Computed values

When an atomically thin sheet of ordered MnPS1.5Te1.5 (under an in-plane biaxial strain of +2%) is calculated with PW91, the net magnetic moment μ is 0.9 Bohr magnetons per atom.
We ran r²SCAN on rhombohedral BiPFe2O6 (No. 160) (FM ordering) and found that its net magnetic moment μ is 0.6 Bohr magnetons per atom.
We ran LDA on tetragonal RbFeCl4 (No. 123) and found that its net magnetic moment μ is 0.0 Bohr magnetons per atom.
We ran r²SCAN on rhombohedral Li4RuCo3O8 (No. 166) and found that its net magnetic moment μ is 0.8 Bohr magnetons per atom.
We ran PBEsol on rhombohedral MnCoPt4Al2 (No. 166) (P = 5 GPa) and found that its net magnetic moment μ is 0.7 Bohr magnetons per atom.
We ran PBE on rhombohedral LaFe2BiO6 (No. 155) and found that its net magnetic moment μ is 0.6 Bohr magnetons per atom.
As measured, unstrained PtFe (P4/mmm) has a net moment of 1.7 μB/atom. We ran RPBE on PtFe (Pm-3m) (on the lattice of CoFe) and found that its net magnetic moment μ is 1.6 Bohr magnetons per atom.
In experiments on Ni3Fe (Pm-3m), the saturation moment per atom is 1.183 μB (magnetic induction). When rhombohedral Ni3Fe (No. 166) is calculated with PBEsol, the net magnetic moment μ is 1.1 Bohr magnetons per atom.
In experiments on Fe0.5Ni0.5 (alloy, Fm-3m), the saturation moment per atom is 1.69 μB (experimental value quoted from Swartzendruber et al.). We ran SCAN on L10 FeNi (No. 123) and found that its net magnetic moment μ is 1.7 Bohr magnetons per atom.
We ran PBE on orthorhombic MnFe2Co2 (No. 69) (biaxial ε∥ = -2%, (001) plane) and found that its net magnetic moment μ is 1.7 Bohr magnetons per atom.
In the lab, BiFeO3 (perovskite) shows a saturation moment per atom of 0.01 μB (in a saturating field, 5 K, weak ferromagnetism of canted antiferromagnet, epitaxial film, SQUID magnetometry). We ran LAK on BiFeO3 (R3m) and found that its net magnetic moment μ is 1.0 Bohr magnetons per atom.
We ran optB88-vdW on cubic Mg4VN4 (No. 215) (biaxial ε∥ = +1.2%, (110) plane) and found that its net magnetic moment μ is 0.1 Bohr magnetons per atom.
When orthorhombic Ti2TaVS8 (No. 35) is calculated with PBE, the net magnetic moment μ is 0.1 Bohr magnetons per atom.
We ran PBEsol+U on orthorhombic Hf2ZrMoO8 (No. 38) and found that its net magnetic moment μ is 0.2 Bohr magnetons per atom.
When trigonal CrCdSTe (No. 156) (+1% strain along the [1-100] axis, no transverse cell relaxation) is calculated with PBE, the net magnetic moment μ is 0.9 Bohr magnetons per atom.
We ran PBEsol on orthorhombic Mo3Fe3Sn2 (No. 38) (+1.2% axial strain in the [001] direction) and found that its net magnetic moment μ is 0.9 Bohr magnetons per atom.
When rock salt ErAs is calculated with r²SCAN (remark: not the ground state), the net magnetic moment μ is 1.5 Bohr magnetons per atom.
We ran PBE on NdRuO3 (Pm-3m) and found that its net magnetic moment μ is 0.9 Bohr magnetons per atom.
When tetragonal LiVO2 (No. 123) is calculated with PBEsol (remark: not the ground state), the net magnetic moment μ is 0.3 Bohr magnetons per atom.
We ran LDA on CoAg (P2/m) and found that its net magnetic moment μ is 0.8 Bohr magnetons per atom.
When MnRh2Sn (Fm-3m) is measured, the saturation moment per atom is 0.775 μB (L21, spontaneous magnetisation at 4.2 or 5 K). When Heusler MnRh2Sn (Fm-3m) is calculated with PW91, the net magnetic moment μ is 1.2 Bohr magnetons per atom.
When trigonal Sn3V2S2Se8 (No. 156) is calculated with r²SCAN, the net magnetic moment μ is 0.1 Bohr magnetons per atom.
When tetragonal KMnF3 (No. 123) (lattice fixed to that of KFeF3) is calculated with PBEsol, the net magnetic moment μ is 0.0 Bohr magnetons per atom.
We ran LDA (VWN) on cubic MoNi2Sn (No. 225) (biaxial ε∥ = +0.5%, (001) plane) and found that its net magnetic moment μ is 0.2 Bohr magnetons per atom.